Computed values

According to HSE06+D3(BJ), bismuthinite (bismuth trisulfide) (-3% [001] uniaxial strain, lateral dimensions fixed) has a calculated band gap of 1.93 eV. Experiment gives unstrained Bi2S3 (orthorhombic, Pnma) a band gap of 1.3 eV.

At the DFT-r2SCAN level, rhombohedral C7 Mo3 Si4 (R3m) shows a calculated band gap of 0.00 eV.

At the DFT-HSE06 level, monoclinic Ag1 Cs1 S3 (C2/c) (under biaxial strain of +2% in the (001) plane) shows a calculated band gap of 2.52 eV.

According to PBEsol+D3(BJ), orthorhombic S2 Se2 Sn1 Zn3 (Cmm2) (remark: doubtful: it relaxed to a cell whose proportions differ from the given one's by over 8%) has a calculated band gap of 0.31 eV.

According to DFT (LDA), tetragonal Cu1 Ga2 P1 S2 (I-4m2) has a calculated band gap of 0.37 eV.

According to DFT-HSE06, orthorhombic Co1 W2 (Cmcm) has a calculated band gap of 0.00 eV.

According to DFT-PBEsol, rhombohedral Al2 In1 N7 Sc4 (R-3m) has a calculated band gap of 0.66 eV.

According to r²SCAN+D3(BJ), BNH2 (P43212) (at 1.5 GPa) has a calculated band gap of 5.18 eV.

At the DFT-PBEsol level, trigonal B1 In1 N2 (P3m1) shows a calculated band gap of 0.80 eV.

At the HSE03 level, AlGaS3 (Pmm2) (on the lattice of AlGaSe3) shows a calculated band gap of 2.41 eV.

According to DFT-HSE06, Fe2Pt3Ni2 (C2/m) has a calculated band gap of 0.00 eV.

At the HSE06+D3 level, rhombohedral carbon oxysulfide (COS) (R3m) shows a calculated band gap of 6.18 eV.

According to DFT-PBEsol, orthorhombic Cu6 Ga1 Sb1 (Pmm2) (at 10 GPa) has a calculated band gap of 0.00 eV.

At the HSE06+D3(BJ) level, perovskite cesium calcium hydride shows a calculated band gap of 4.32 eV.

According to evGW@r²SCAN, hexagonal Na1 Sc1 Te2 (P63/mmc) has a calculated band gap of 2.20 eV. In experiments on Na1 Sc1 Te2 (R-3m), the band gap is 1.2 eV (powder, optical absorption).

At the DFT-HSE06 level, hexagonal strontia (SrO) (P63/mmc) shows a calculated band gap of 4.51 eV. Measurements on SrO (Fm-3m) find a band gap of 5.8 eV.

At the HSE12s level, Si3O4 (P21/c) shows a calculated band gap of 1.04 eV.

At the M06-HF level, LaInTeSe (Pm) shows a calculated band gap of 4.58 eV.

At the rVV10 level, monoclinic C1 Cu1 N1 O1 (Cm) shows a calculated band gap of 2.06 eV.

At the OFR2 level, rhombohedral C4 N1 Nb5 (R-3m) shows a calculated band gap of 0.00 eV.

At the OFR2 level, tetragonal Ag2 Pt5 Zr1 (I4/mmm) shows a calculated band gap of 0.00 eV.

According to rMS-RPBEl, tetragonal La2 W1 (I4/mmm) has a calculated band gap of 0.00 eV.

At the DFT-HSE06 level, Pb3Sb2O8 (C2/m) (+3% biaxial strain in the (001) plane) shows a calculated band gap of 2.94 eV.

According to vdW-DF-cx, monoclinic Al1 As2 Ga3 N2 (Pm) has a calculated band gap of 0.00 eV.